DFT results

crystal; space group; system; method; result; experiment
β-Ga2Se3; Cc; -; HSE06 hybrid DFT; "theoretical least direct gap 2.14 eV; theoretical band gap with spin-orbit coupling 2.08 eV"; band gap 1.98 eV (β, 300 K, electrical), band gap 2.04 eV (β, 77 K, indirect, electroabsorption)
Ti8Re2Os7Si2; I4/mmm; -; r2SCAN meta-GGA; formation energy -0.76 eV per atom; -
monoclinic B2 C17 N5; Cm; -; r2SCAN+rVV10; "density 2.35 g/cm³; energy above competing phases 106 meV/atom; cohesive energy 7.12 eV/atom; states at Fermi level 0.02 per eV per atom"; -
triclinic Hf4 Sc18 Zn41; P1; V_Hf^0, Hf-rich; r2SCAN meta-GGA; formation energy 0.40 eV; -
cubic Cu1 Ni2 O4; Fd-3m; -; r2SCAN meta-GGA; "density 6.09 g/cm³; energy above competing phases -15 meV/atom; cohesive energy 4.51 eV/atom; states at Fermi level 0.62 per eV per atom"; -
orthorhombic Al1 Ba1 La1 O6 Ti1; Pmmm; -; r2SCAN meta-GGA; bulk modulus 192 GPa; -
YCu2ScO4; R-3m; -; optB86b-vdW; formation energy -2.49 eV per atom; -
tetragonal Na4 O5 U1; I4/m; face: (0 0 1); r2SCAN meta-GGA; "mean surface energy of the equilibrium shape 0.50 J/m²; share of the equilibrium shape on its main form of face 72 %; flatness of the equilibrium shape 1; elongation of the equilibrium shape 1.28; sphericity of the equilibrium shape 0.80; formation energy of a 5 nm particle -2.468 eV per atom"; -
monoclinic Au1 Ca24 Mg7 O32; C2/m; -; PBE0; formation energy -2.79 eV per atom; -
trigonal As2 Cd2 Sr1; P-3m1; -; HSE06 with spin-orbit coupling; "excess of the least direct gap over the band gap by HSE06 with spin-orbit coupling 0.00 eV; narrowing of HSE06's band gap by spin-orbit coupling 0.11 eV"; -
tetragonal Ca1 S2 Se2 Sn2 Sr1; I4/mmm; -; r2SCAN meta-GGA; bulk modulus 53 GPa; -
(211) orthorhombic O1 Ti3 surface; Pmma; -; r2SCAN meta-GGA; surface energy 2.24 J/m²; -
(310) orthorhombic SiS2 surface; Ibam; -; r2SCAN meta-GGA; surface energy 0.03 J/m²; -
tetragonal Be3 Hg1 Te4; I-42m; -; r2SCAN meta-GGA; magnetic moment 0.00 μB per atom; -
rock-salt YTe; Fm-3m; no spin; r2SCAN meta-GGA; formation energy -1.52 eV per atom; -
phenacite (Be2SiO4); -; -; HSE06 hybrid DFT; "theoretical least direct gap 7.97 eV; density 2.97 g/cm³; energy above competing phases -2 meV/atom"; band gap 8.5 eV (single crystal, 300 K, estimate from VUV reflection and luminescence excitation spectra), density 2.99 g/cm³ (phenacite, theoretical density)